First-principles data

At the r2SCAN+rVV10 level, rhombohedral InGe6Te8 (space group #148) shows an average volume per atom of 30.4 A^3/atom.
According to optB88-vdW, a neutral Pt-on-Ge antisite (site 1 of 2) in triclinic PtGe2 (space group #2) (36-atom cell) has a near-Fermi-level density of states (DOS, window half-width ≈ 0.4 eV) of 0.404 states/eV per atom.
At the HSE level, a (001) slab of monoclinic AuSn2 (space group #15) (4.3 Å film) (remark: doubtful: it includes the strain energy of another functional's geometry) shows a specific surface energy of 0.54 J/m^2.
According to r2SCAN+D3(BJ), Te substituting for Cl (site 2 of 3) in triclinic TiN3Cl3 (space group #2) (1 in 12) has a net magnetic moment of the simulation cell (spin only) of 1 μB and a largest atomic spin magnetic moment of 0.562 μB.
According to SCAN, monoclinic BaS2 (space group #15) has a theoretical electronic band gap of 1.85 eV. In the lab, BaS2 (C2/c) shows a band gap of 2.72 eV (nanostructure, diffuse reflectance).
According to HSE, Sc substituting for Ti in β-Al2TiO5 (space group #63) (1 in 6) (remark: doubtful: it includes the strain energy of another functional's geometry) has an energy of substitution of 2.85 eV.
At the GGA-PBEsol level, AgSnMnTe3 (space group P21/m) shows a lowest Γ-point phonon frequency excluding acoustic modes (imaginary reported as negative) of 26.57 1/cm.
At the TASK level, a (0001) slab of hexagonal Pt3Sn (space group #194) (6.9 Å film) shows a work function φ of 4.92 eV.
According to r²SCAN, W8Mo (space group I4/mmm) has an average volume per atom of 15.9 A^3/atom.
At the r²SCAN level, Se substituting for Nb in fergusonite LaNbO4 (space group #15) (1 in 4) shows a net magnetic moment of the simulation cell (spin only) of 1 μB and a largest atomic spin magnetic moment of 0.276 μB.
At the GGA-PBEsol level, Se substituting for As in monoclinic AlB3P3As (space group #6) (1 in 8) shows an energy of substitution of 0.91 eV.
According to MACE-MPA-0 (machine-learned potential), Co2PdAu6 (space group C2/m) has a Voigt–Reuss–Hill shear modulus of 32.39 GPa, a Hill Young's modulus EH of 90.29 GPa, a highest Γ-point phonon frequency of the simulation cell of 163.9 1/cm, a ν (Hill average) of 0.394, a longitudinal wave velocity of the polycrystalline aggregate of 3.417 km/s and a S-wave velocity of the polycrystalline material of 1.432 km/s.
According to vdW-DF2, Te substituting for Al in rhombohedral perovskite BiAlO3 (1 in 8) (remark: doubtful: it includes the strain energy of another functional's geometry) has an energy of substitution of 8.91 eV.
At the GGA-PBEsol level, orthorhombic Zr2Ti2Zn2GaSi (space group #21) shows a theoretical electronic band gap of 0.00 eV.
At the HSE06+D3(BJ) level, orthorhombic Ru2Ag3AuO10 (space group #25) (remark: doubtful: a missing or small moment may come from starting with too little spin, or none) shows a largest atomic spin magnetic moment of 0.000 μB.
According to r²SCAN, B substituting for Ge (site 9 of 12) in monoclinic SnGe12Si3 (space group #6) (1 in 24) has an energy of substitution of 0.97 eV.
According to r²SCAN, YZrAs (space group P4/nmm) has an E_f of -1.15 eV per atom.
According to r2SCAN+SOC, tetragonal Mg2Ga5 (space group #139) has a near-Fermi-level density of states (DOS, window half-width ≈ 0.4 eV) of 0.229 states/eV per atom.
According to r2SCAN+rVV10, a neutral Ba monovacancy (site 2 of 2) in trigonal Ba3Rh2BiO9 (space group #164) (30-atom cell, from the pure elements) has a formation energy of 8.43 eV.
According to GGA-PBEsol, monoclinic MnFe3Pt4Ni5 (space group #8) has a magnetic moment of 1.28 μB/atom.
According to r²SCAN, tetragonal Nb4Ru4C3N (space group #107) has a Debye temperature ΘD from the average sound velocity of 617.0 K.
According to HISS, a (100) slab of monoclinic AlB5N6 (space group #5) (11.9 Å film) has a theoretical min. direct gap of 4.269 eV.
According to HSE, trigonal UCu2As2 (space group #164) has a near-Fermi-level density of states (DOS, window half-width ≈ 0.2 eV) of 0.119 states/eV per atom, a spin polarization near the Fermi level of 99.84 % and a largest atomic spin magnetic moment of 1.897 μB.
At the r2SCAN+SOC level, a (10-10) slab of hexagonal Hf3Cu4Si2 (space group #189) (5.4 Å film) shows a near-Fermi-level density of states (DOS, window half-width ≈ 0.2 eV) of 0.722 states/eV per atom.